Within a calculation of effective masses (r2SCAN on HSE06+D3's structure, without spin-orbit coupling), LiBeAs (space group Pnma) is found to have a mean hole effective mass m_h* of 0.48 mₑ, an electron density-of-states effective mass of 2.02 mₑ, a minimum directional electron effective mass of 0.36 mₑ, an electron effective mass in the heaviest direction of 0.79 mₑ, a vertical energy gap from the conduction band edge to the next band up of 0.94 eV and a hole density-of-states effective mass of 1.03 mₑ.
SrMgSi (space group P4/nmm) was studied in rev-vdW-DF2, where its calculated E_g equals 0.0 eV.
ferroelectric lithium metaniobate (space group R3c) was studied in DFT-HSE06, where its net magnetization equals 0.0 μB per atom.
BiGeSbO6 (space group P312) (gap: HSE06, wavelength: 589, thickness: 500) was studied in r2SCAN with independent particles and HSE06's gap, where absorption reaches 1 per μm (remark: by direct transitions alone, 0.48 eV above the indirect gap), where its photon energy at which the absorption coefficient reaches 1 μm⁻¹ equals 4.22 eV.
CaMg2Au (space group Pnma) was studied in DFT-r2SCAN, where its mean atomic volume equals 24 Å³/atom.
Within r2SCAN+rVV10, Na2CoAlO4 (space group P2/m) is found to have a ΔE_f of -2.2 eV per atom.
hexagonal Li2O2 (space group P63/mmc) was studied in DFT-r2SCAN (remark: without LO-TO splitting), where its maximum zone-center phonon frequency (no LO-TO splitting) equals 835 cm^-1. When it is measured, the highest zone-centre phonon is 790 cm⁻¹ (powder, Raman).
Within DFT-r2SCAN, Sc2HfZrN4 (space group P4/mmm) is found to have a net magnetization of 0.0 μB per atom.
V2Ga4Ge (space group P4/mbm) was studied in r2SCAN+rVV10, where its ΔE_f equals -0.2 eV per atom.
Within r2SCAN+rVV10, K2TiWO6 (space group Fm-3m) is found to have a ΔE_f of -2.7 eV per atom.
Within phonons alone in r2SCAN, at 300 K, YThAs2 (space group R-3m) is found to have a mean free path of conduction electrons at 300 K with the r2SCAN meta-GGA of 10.5 nm.
Within r2SCAN+rVV10, at 0 K, by one route, Sn2SiF8 (space group C2) is found to have a P_sp of 28.0 μC cm⁻².
Heusler Ni2ZrIn was studied in DFT-r2SCAN, where its net magnetization equals 0.0 μB per atom.
Within DFT-PBEsol, Na3Pb2Cl7 (space group Cm) is found to have a net magnetization of 0.0 μB per atom.
LuAlC (space group P-3m1) was studied in DFT-r2SCAN, where its mean atomic volume equals 17 Å³/atom.
Within r2SCAN+rVV10, rock-salt indium(II) selenide is found to have a net magnetization of 0.0 μB per atom.
Within r2SCAN+rVV10, for one domain at 0 K, Ba2GeBr6 (space group P31m) is found to have an absolute value of the piezoelectric charge constant d_33 along the c axis of 0.9 pC/N.
CaHgOBr2 (space group P2_1/c) was studied in DFT-r2SCAN, where its net magnetization equals 0.0 μB per atom.
Within DFT-r2SCAN, B20 RhGe (space group P213) is found to have a transport spin polarization (negative if minority spins dominate) of 0.0 %, a lowest plasma frequency ω_p along any direction of 1.69 eV, a max. eigenvalue of the ω_p tensor of 1.69 eV, a ρλ product of 61.3 10⁻¹⁶ Ω m², a best-axis ρλ product of 61.3 10⁻¹⁶ Ω m² and a highest ρλ among the transport axes of 61.3 10⁻¹⁶ Ω m².
Within DFT-r2SCAN, ThZrBi (space group I4/mmm) is found to have a phonon-limited resistivity at 300 K along the most conductive direction (r2SCAN) of 32.27 μΩ·cm.
LiScMo3O8 (space group P3m1) was studied in r2SCAN+U, where its mean atomic volume equals 11 Å³/atom.
dicesium uranyl tetrabromide (space group C2/m) was studied in DFT-r2SCAN, where its calculated density equals 4.02 g cm⁻³, its E_hull (compound itself excluded from the hull) equals 13 meV per atom and its cohesive energy of the solid equals 4.28 eV per atom.
TbRhO3 (space group Pnma) was studied in Boltzmann equation in r2SCAN, where its ratio of coherence conductivity κ_c to total lattice thermal conductivity κ_L at 300 K (BTE with the r2SCAN functional) equals 7 %, its avg. lattice thermal conductivity (LTC) at 300 K with the r2SCAN meta-GGA equals 5.52 W/m·K, its ratio of κ_L in the most conductive direction to that in the least conductive at 300 K (Boltzmann transport, r²SCAN) equals 1.24, its smallest principal value of the lattice thermal conductivity tensor at 300 K from the Boltzmann transport equation with r²SCAN equals 5.09 W/m·K and its mean fractional phonon linewidth ⟨Γ/ω⟩ at T = 300 K from r²SCAN equals 2.1 %.
SrCu2SiSe4 (space group I222) was studied in DFT-r2SCAN, where its m_e* equals 0.40 mₑ.
CsRb2Au3As2 (space group R-3m) was studied in r2SCAN+rVV10, where its static dielectric constant ε_0 equals 11.
Within DFT-PBEsol, Li4RhH4 (space group I4/m) is found to have a ΔE_f of -0.5 eV per atom.
Within r2SCAN+rVV10, KIO3 (space group Pc) is found to have a calculated density of 4.15 g cm⁻³, an E_hull (compound itself excluded from the hull) of -99 meV per atom and a cohesive energy of the solid of 3.23 eV per atom. When KIO3 (P1) is measured, the density is 3.89 g/cm³ (298 K).
DyInPb2 (space group P4/mmm) was studied in DFT-r2SCAN (remark: 4f moments left out), where its net magnetization equals 0.0 μB per atom.
BaAcAgO3 (space group R3m) was studied in DFT-r2SCAN, where its ΔE_f equals -2.4 eV per atom.
LiNi6Si4 (space group P-6m2) was studied in phonons alone in r2SCAN, at 300 K, where its mean free path of conduction electrons at 300 K with the r2SCAN meta-GGA equals 9.0 nm.
W2ReOs4BeB2 (space group P2/m) was studied in DFT-r2SCAN, where its ΔE_f equals -0.2 eV per atom.
Sn2P2Se6 (space group R-3) was studied in HSE06+D3, where its mean atomic volume equals 26 Å³/atom. Experiment gives Sn2P2Se6 (P21/c) a volume of 25.23 Å³/atom (diffraction).